DFT results

Calculations on GdHgPb (P63/mmc) with GGA-PBE (remark: doubtful) yield a density of states within about 0.2 eV of the Fermi level of 0.921 states/eV per atom and a spin polarisation near the Fermi level of -63.74 %.

With GGA-PBEsol, we obtain for Al2GeSiO7 (Cm, No. 8) a computed band gap of 3.67 eV.

Calculations on AgCo (P-6m2, No. 187) with MACE-MPA-0 (machine-learned potential) (remark: without LO-TO splitting) yield a top optical phonon of 189 cm-1.

With CHGNet 0.3.0+D3(BJ) (machine-learned potential), we obtain for Co3TaLi4O8 (R-3m, No. 166) a volume of 9.1 Å³/atom.

With B3LYP, we obtain for SnGeSi2O8 (Pm, No. 6) (under 7.5 GPa pressure) a computed band gap of 4.54 eV.

Calculations on CrFeCu4Ge2 (R-3m) with GGA-PBE yield a net moment of 0.82 μB/atom.

With r2SCAN meta-GGA, we obtain for PbZrO3 (lead zirconate) (Amm2, No. 38) (uniaxial [010] strain of -2%) a lattice constant a of 4.160 Å, a lattice constant b of 5.778 Å, a lattice constant c of 6.071 Å, a density of 7.885 g/cm³, a mean distance to the nearest neighbour of 2.100 Å and a shortest distance from Pb to its first shell of neighbours of 2.365 Å. When PbZrO3 (Amm2) is measured, a = 4.134, b = 5.89, c = 5.897 Å (diffraction, on the paper's own axes). When unstrained PbZrO3 (Pbam) is measured, the density is 8.3 g/cm³.

Calculations on cubic strontium stannate (Pm-3m, No. 221) (uniaxial [111] strain of +1%) with PBE0@PBE yield a computed band gap of 3.28 eV. In the lab, unstrained SrSnO3 (orthorhombic perovskite, Pnma) shows a band gap of 4.27 eV (indirect).

Calculations on a 2D form of NiClI (+1% in-plane biaxial strain) with vdW-DF2 (remark: doubtful) yield an ionization energy of 6.70 eV.

Calculations on InAu2 (P63/mmc, No. 194) with MACE-MPA-0 (machine-learned potential) yield a volume of 19.8 Å³/atom.

Calculations on Ga4InAs5 (I-4m2, No. 119) (-1% isotropic strain within the (110) plane) with GGA-PBEsol yield a strain normal to the (110) plane of 0.944 %.

With SevenNet-0 (machine-learned potential), we obtain for Fe2MnNi5 (Pmmm) a volume of 11.2 Å³/atom.